First-principles data

Crystal & Space group & System & Functional & Remark & Result & experiment \\
\hline
Ga5InP6 & R3 & - & SevenNet-0 (machine-learned potential) & without LO-TO splitting & top optical phonon 338 cm⁻¹ & - \\
GeSi5N8 & Pm & -2.4% biaxial strain in the (001) plane, other dimensions held & GFN1-xTB (tight binding) & - & energy relative to the unstrained cell 18.67 meV/atom; mean in-plane stress, positive in tension -11.29 GPa & - \\
Pt4ZrCa & F-43m & using the BaZrPt4 cell parameters & PBEsol & - & mean distance to the nearest neighbour 2.867 Å; mean distance from the Ca site to its 16 nearest neighbours 3.217 Å & - \\
Sn3C2Ge & Cm & - & LDA & - & density of states within about 0.4 eV of the Fermi level 0.146 states/eV per atom & - \\
In2AlGaO6 & R3 & -1.2% biaxial strain in the (0001) plane & PET-OMAD-S+D3(BJ) (machine-learned potential) & - & energy relative to the unstrained cell 3.714 meV/atom; mean in-plane stress, positive in tension -4.709 GPa & - \\
BiNbI & P3m1 & - & PBE & - & density of states within about 0.2 eV of the Fermi level 1.052 states/eV per atom; mean Fermi velocity 2.799 10⁵ m/s & - \\
hafnium zirconate & P-4m2 & (001) biaxial strain, ε = +1.5% & WC & - & energy relative to the unstrained cell 8.503 meV/atom; mean in-plane stress, positive in tension 8.363 GPa & - \\
MoTl2O6 & P-31m & - & vdW-DF-C09 & doubtful & hole mass (harmonic mean over directions) 1.264 m_e & - \\
Cu5MgS3Se3 & P3m1 & - & PET-MAD-S 1.6 (machine-learned potential) & - & elastic constant C44 14.15 GPa; Poisson's ratio (Hill average) 0.390; longitudinal speed of sound in a polycrystal 4.576 km/s; transverse speed of sound in a polycrystal 1.942 km/s; elastic Debye temperature 242.9 K & - \\
HfSSe & - & two-dimensional structure, isotropic in-plane strain of +0.75% & LDA & - & mean electron mass 0.35 electron masses & - \\
Sn4S7Se & Cm & -1% uniaxial strain along [001] & PBE+D3(BJ) & - & energy relative to the unstrained cell 0.830 meV/atom; uniaxial stress, positive in tension -1.123 GPa & - \\
ZnMgSi2N4 & P21 & -1.5% strain applied along the [001] axis & PBE & - & lattice constant a 5.317 Å; lattice constant b 5.075 Å; lattice constant c 6.301 Å; density 3.943 g/cm³; mean distance to the nearest neighbour 1.827 Å; shortest distance from Si to its first shell of neighbours 1.738 Å & - \\
BiVLi2O6 & R3 & (0001) plane strained biaxially by +2%, remaining dimensions unchanged & PBEsol & - & mean distance to the nearest neighbour 1.941 Å; shortest distance from Bi to its first shell of neighbours 2.075 Å; longest distance from Bi to its first shell of neighbours 2.229 Å & - \\
SiGe & P3m1 & - & SevenNet-0 (machine-learned potential) & - & lowest optical phonon at the zone centre (negative if imaginary) 76.87 cm⁻¹ & - \\
Ga2Al2AsSb3 & R3m & -2.25% uniaxial strain along [0001] & PBEsol & - & mean electron mass 0.14 electron masses & - \\
sphalerite zinc telluride & - & - & PET-OMat-S (machine-learned potential) & without LO-TO splitting & top optical phonon 166 cm⁻¹ & highest zone-centre phonon 176.8 cm⁻¹ (inelastic neutron scattering at room temperature) \\